NbFe4Au [#216]
functional: HSE
remark: without LO-TO splitting
highest zone-center phonon: 413 cm-1

ordered Mg0.25Hg0.75Te [#38]
functional: GGA-PBEsol
volume: 34.2 Å³/atom

ScAgCuIn [F-43m], +2% biaxial strain in the (001) plane
functional: HSE
calculated band gap: 0.00 eV

WF3 [C2/m]
functional: r2SCAN+rVV10
formation energy: -2.33 eV/atom

CsNa2P [#160]
functional: GGA-PBEsol
shear modulus (Hill average): 7.25 GPa
Young's modulus (Hill average): 18.62 GPa
elastic constant C11: 40.11 GPa
elastic constant C12: 11.07 GPa
elastic constant C13: 2.59 GPa
elastic constant C33: 23.71 GPa

CaMgSb [#139]
functional: TM
volume: 26.0 Å³/atom

aluminum(III) oxide [#60]
functional: SCAN+rVV10
volume: 8.2 Å³/atom
measured: Al2O3 (R-3c): volume = 8.47 Å³/atom (diffraction)

CdAl4P4Se [#160]
functional: GGA-PBEsol
hole mass (harmonic mean over directions): 0.421 m_e
shear modulus (Hill average): 37.26 GPa
Young's modulus (Hill average): 96.60 GPa
elastic constant C11: 135.3 GPa
elastic constant C12: 51.82 GPa